Computed values

GeSiC (P3m1), pressure: 3 GPa; r2SCAN+SOC; volume: 13.7 Å³ per atom
Ru2CoAl3 (Cmmm); LDA; volume: 12.4 Å³ per atom
Pd3AuSn2 (P-3m1); r²SCAN; volume: 17.3 Å³ per atom
Rh5Pb (P2/m); HSE; volume: 14.9 Å³ per atom
Cs2TiIBr4Cl (I4mm); GGA-PBEsol; volume: 34.4 Å³ per atom
Ag2CdGeTe4 (I-42m); PBE0; volume: 32.3 Å³ per atom
Mg2ZnC3N6 (C2/m); BEEF-vdW; volume: 11.2 Å³ per atom
AgGa3As2Se2 (P-4m2), +2.4% biaxial strain in the (110) plane; PET-MAD-S 1.6+D3(BJ) (machine-learned potential); volume: 24.0 Å³ per atom
In2AlBN4 (Amm2); GGA-PBEsol; volume: 11.4 Å³ per atom
LiCdPSe4 (I-4); r²SCAN; volume: 27.2 Å³ per atom
Mo2Ag2Cu (I4mm), +0.8% uniaxial strain parallel to [001]; HISS; volume: 15.2 Å³ per atom
BaSrZnAsSb (Pm); HSE; volume: 33.5 Å³ per atom
GeSiC2 (P-6m2); rev-vdW-DF2; volume: 15.0 Å³ per atom
Ag2PdS2 (Cmc21); HSEsol; volume: 18.3 Å³ per atom
Lu2CuAu (Fm-3m); r²SCAN; volume: 20.5 Å³ per atom
GaSF (R3m), at 4 GPa; r2SCAN+D3(BJ); volume: 17.4 Å³ per atom
Y6Ge3Se2S (C2/m), (001)-plane biaxial strain: +0.75%; r²SCAN; volume: 24.9 Å³ per atom
Pt5Ni (P4/mmm); r²SCAN (remark: doubtful); volume: 14.6 Å³ per atom
In4N2PAs (I-42m); optB88-vdW; volume: 21.4 Å³ per atom
hcp Ga; WC; volume: 18.0 Å³ per atom [experimental value: Ga (Cmcm): volume = 18.68 Å³/atom (257 K, diffraction)]
Cs3KAu2Bi2 (Pm); HSE; volume: 43.1 Å³ per atom
YMnFeSi2 (I-4m2); r²SCAN (remark: doubtful); volume: 15.4 Å³ per atom
CaPbSe2 (P4/mmm); r²SCAN; volume: 28.0 Å³ per atom
Au6Pd (P4/mmm); SevenNet-l3i5 (machine-learned potential); volume: 19.2 Å³ per atom